Calculated properties

When CoPt (P4/mmm) is measured, the ordered moment is 1.7 μB (for Co, on a powder). With DFT (PBE), we obtain for L10 CoPt (P4/mmm) a N(E) within ~0.2 eV of E_F of 1.139 states/eV per atom, an avg. Fermi velocity v_F of 3.794 10⁵ m/s, a degree of spin polarisation around E_F of -64.51 % and a largest atomic spin magnetic moment of 1.905 μB. With DFT (PBEsol), we obtain for a TiWCr₂C₂(110) slab (P4mm) (4.3 Å thick) (remark: doubtful) a N(E) within ~0.2 eV of E_F of 0.718 states/eV per atom. Calculations on fcc platinum with DFT (r2SCAN) yield a N(E) within ~0.2 eV of E_F of 1.760 states/eV per atom and an avg. Fermi velocity v_F of 4.319 10⁵ m/s. With DFT (r2SCAN), we obtain for a TaW(110) slab (Cmme) (7.9 Å thick) a N(E) within ~0.2 eV of E_F of 0.888 states/eV per atom. With LDA (VWN), we obtain for a (101)-oriented film of TiH₂ (titanium hydride) (thickness of about 8 Å, with substitution of the outermost H by F) a N(E) within ~0.2 eV of E_F of 0.528 states/eV per atom. Calculations on the (010) surface of ScTiN2 (Pmmn) (8.8 Å film) with DFT (PBEsol) yield a N(E) within ~0.2 eV of E_F of 0.210 states/eV per atom. Calculations on a fluorite-type nickel disilicide(111) slab (18.9 Å thick) with DFT (PBE) yield a N(E) within ~0.2 eV of E_F of 0.321 states/eV per atom. Calculations on a face-centered cubic cobalt(111) slab (6.1 Å thick) with revPBE yield a N(E) within ~0.2 eV of E_F of 1.240 states/eV per atom, a degree of spin polarisation around E_F of -76.69 % and a largest atomic spin magnetic moment of 1.901 μB. Calculations on an AgCu(112̄0) slab (P3m1) (5.5 Å thick) with DFT (LDA) yield a N(E) within ~0.2 eV of E_F of 0.359 states/eV per atom. Calculations on a (100)-oriented film of AuAl (thickness of about 13 Å, with substitution of the outermost Al by Sn) with DFT (PBE) (remark: doubtful) yield a N(E) within ~0.2 eV of E_F of 0.372 states/eV per atom. With DFT (LDA), we obtain for Ir2Pd2GeSi (P3m1) a N(E) within ~0.2 eV of E_F of 0.530 states/eV per atom. Calculations on SiGe (Iba2) with DFT (r2SCAN) yield a N(E) within ~0.2 eV of E_F of 0.074 states/eV per atom. Calculations on a Zr₂N(100) slab (P4₂/mnm) (8.1 Å thick) with DFT (PBEsol) yield a N(E) within ~0.2 eV of E_F of 1.045 states/eV per atom. Calculations on a two-dimensional structure of WMoTe₄ (Pmn2₁) (2 ML) with rev-vdW-DF2 yield a N(E) within ~0.2 eV of E_F of 0.206 states/eV per atom. Calculations on a CoNiSi₄(001) slab (C2/m) (12.9 Å thick) with DFT (r2SCAN) yield a N(E) within ~0.2 eV of E_F of 0.342 states/eV per atom. With DFT (r2SCAN), we obtain for WMo₂ (Fmmm) a N(E) within ~0.2 eV of E_F of 0.522 states/eV per atom and an avg. Fermi velocity v_F of 7.608 10⁵ m/s.